First-principles data

| Compound | Space group | Case | Functional | Remark | Result | experiment |
|---|---|---|---|---|---|---|
| MgCdZn2Te4 | Cm | - | SevenNet-l3i5 (machine-learned potential) | - | formation energy -0.6 eV/atom | - |
| InGaAl2Sb4(010) surface | Cm | 6.6 Å thick | LAK | doubtful: it includes the strain energy of another functional's geometry | surface energy 0.6 J/m2 | - |
| Cu6SbAsSe8 | Amm2 | - | PW91 | - | density of states within about 0.4 eV of the Fermi level 0.382 states/eV per atom | - |
| AlSb (aluminum antimonide) | F-43m | - | PW91 | - | calculated widest gap near the Fermi level 1.261 eV; calculated gap between filled and empty levels 1.261 eV | band gap 1.6 eV |
| BaCoNiAs2(100) surface | I-4m2 | 6.1 Å thick | PBE | - | density of states within about 0.2 eV of the Fermi level 0.546 states/eV per atom; largest spin moment on one atom 0.005 μB | - |
| ScIn2Al3N6 | P3m1 | Zn substituting for In (site 1 of 2), 1 in 6 | HSE06 | doubtful: the moment doesn't fit the electron count, so bands are partly filled on this k-mesh | calculated widest gap near the Fermi level 1.212 eV; calculated gap between filled and empty levels 0.000 eV; net spin moment of the cell 0.775 μB; largest spin moment on one atom 0.195 μB | - |
| Bi3SbSe2Te4 | Cm | neutral Vac_Se (site 2 of 2), relative to the pure elements, supercell of 30 atoms | r²SCAN+D4 | doubtful: it includes the strain energy of another functional's geometry | formation energy 1.9 eV | - |
| Ta2O5 (tantalum pentoxide) | Pmmn | F_O (site 2 of 3), 10% F doping | HSEsol | - | calculated widest gap near the Fermi level 2.389 eV; calculated gap between filled and empty levels 0.000 eV | undoped Ta2O5 (phase not stated): band gap 4.0 eV (approximate) |